* marinite Li₂FeS₂O₈: PBE+U heat of formation -2.11 eV atom⁻¹
* ScN in P63/mmc: r2SCAN V/N 13.5 Å^3/atom; vs expt.: ScN (Fm-3m): volume = 11.46 Å³/atom (diffraction)
* B2 Ga1 N3 in Imm2, -1.6% isotropic strain within the (001) plane: GW (G₀W₀@PBEsol) calculated lowest direct band-gap energy E_dir 4.652 eV
* GeSi5N8 in I-4, +1.6% biaxial strain in the (001) plane, other dimensions held: SCAN calculated lowest direct band-gap energy E_dir 4.040 eV
* Mg1 P4 Rh6 in P6̄m2: PBE density of states within about 0.4 eV of the Fermi energy 0.456 states/eV per atom
* ordered Mg₀.₅Zn₀.₅O in P3m1: PBEsol (remark: doubtful: it includes the strain energy of another functional's geometry) energy relative to the Cmmm phase (form 1) -28.92 meV atom⁻¹
* stannite-type Cu₂ZnGeSe₄, +3% isotropic strain within the (001) plane: PBEsol energy relative to the unstrained structure 8.480 meV atom⁻¹, average in-plane stress (σ_xx + σ_yy)/2 (tensile > 0) 2.088 GPa
* ordered TiTa₀.₅Nb₀.₅Ru₂ in P4/mmm: TPSS (remark: doubtful) density of states within about 0.2 eV of the Fermi energy 0.793 states/eV per atom
* ordered Mg₀.₅Zn₀.₅Se in Imma: PBEsol heat of formation -0.82 eV atom⁻¹
* As1 Pd1 Pt1 Sb1 in P3m1: revTPSS (remark: doubtful: it includes the strain energy of another functional's geometry) heat of formation -0.30 eV atom⁻¹
* As1 Bi1 Ga2 in P4̄m2, -1.5% isotropic strain within the (110) plane: AM05 energy relative to the unstrained structure 3.067 meV atom⁻¹, average in-plane stress (σ_xx + σ_yy)/2 (tensile > 0) -1.262 GPa
* ordered CrAl₀.₅Ga₀.₅O₃ in R3: PET-OMat-S (machine-learned potential) (remark: not the ground state) c44 114.4 GPa, ν (Hill average) 0.273, longitudinal sound speed in the polycrystalline material 8.383 km s⁻¹, polycrystalline shear wave velocity 4.681 km s⁻¹, elastic-constant Debye temperature T_D 723.9 K
* NiAs-type PtBi: r2SCAN (remark: doubtful: it includes the strain energy of another functional's geometry) heat of formation -0.28 eV atom⁻¹
* WSiC2 in P3m1: PBEsol V/N 11.5 Å^3/atom
* Co1 Fe2 O4 in Fd3̄m, +1% isotropic strain within the (001) plane: PBE density of states within about 0.4 eV of the Fermi energy 0.720 states/eV per atom, spin polarization near E_F -93.99 %, largest single-site spin moment (m_max) 2.192 μB
* Ba1 O6 Sc2 Sn1 in R32: rigid-ion Morse (force field) V/N 13.2 Å^3/atom
* ordered CsSn₂Cl₂.₅Br₂.₅ in Cm, [100] axis strained uniaxially by +1.2%: HSE06@PBE calculated lowest direct band-gap energy E_dir 3.917 eV
* Cd1 Co5 O6 in P3m1, at 8 GPa: PBE (remark: doubtful) density of states within about 0.4 eV of the Fermi energy 0.796 states/eV per atom, spin polarization near E_F -58.27 %
* Ga2NP in P3m1, at 5 GPa: SevenNet-l3i5 (machine-learned potential) V/N 15.3 Å^3/atom
* wurtzite GaP in P6₃mc: PBE longitudinal sound speed in the polycrystalline material 5.994 km s⁻¹, polycrystalline shear wave velocity 3.558 km s⁻¹, elastic-constant Debye temperature T_D 426.2 K; vs expt.: GaP (F-43m): longitudinal speed of sound = 6.3 km/s, transverse speed of sound = 3.75 km/s; GaP (zincblende, F-43m): Debye temperature = 456 K
* Ag2 Cs1 F7 Fe2 in I4/mmm: r2SCAN largest single-site spin moment (m_max) 3.680 μB
* Pt1 Se4 W1 in P3̄m1: LDA (remark: doubtful: it includes the strain energy of another functional's geometry) heat of formation -0.23 eV atom⁻¹
* Co3 Fe1 Mn2 Ni6 in Pmm2, +1.6% isotropic strain within the (001) plane: MEAM (force field) energy relative to the unstrained structure 4.185 meV atom⁻¹, average in-plane stress (σ_xx + σ_yy)/2 (tensile > 0) 3.640 GPa
* Mo1 O12 Re3 in Cmmm: PBEsol density of states within about 0.4 eV of the Fermi energy 0.193 states/eV per atom
* C1 Ge1 Si2 in Cm, -1.2% isotropic strain within the (010) plane: AM05 density of states within about 0.2 eV of the Fermi energy 0.121 states/eV per atom
* SnHfSiO6 in P2221, P2221 order with 0% unlike pairs: PBE density ρ 3.829 g/cm^3, avg. NN distance r_NN 1.771 Å, unit-cell parameter a 6.352 Å, b-axis lattice constant 9.710 Å, unit-cell parameter c 5.924 Å
* Nb1 O6 Pb2 Zr1 in I4mm: SevenNet-l3i5 (machine-learned potential) heat of formation -2.16 eV atom⁻¹
* Ag1 Br1 in Fm3̄m, at the lattice parameters of AgCl: revPBE+D3(BJ) harmonic mean of the directional hole effective masses 0.452 m0; vs expt.: unstrained Ag1 Br1 (Fm-3m): hole mass = 0.79 m_e (single crystal, polaron mass; one of two values from band anisotropy, cyclotron resonance)
* Co1 Ir1 Ru1 in Imm2, [001] axis strained uniaxially by -1.6%: PET-OMat-S (machine-learned potential) V/N 12.9 Å^3/atom
* ordered WSe₁.₇₅Te₀.₂₅ in P3m1, -3.6% isotropic strain within the (0001) plane: HSE06@PBE calculated bandgap 1.14 eV
* ordered Hf₀.₂₅Zr₀.₇₅O₂ in C222, +0.75% isotropic strain within the (001) plane: PBE (remark: doubtful) harmonic mean of the directional hole effective masses 1.238 m0
* Ti4InAlO2 in P-6m2: LDA density of states within about 0.2 eV of the Fermi energy 0.665 states/eV per atom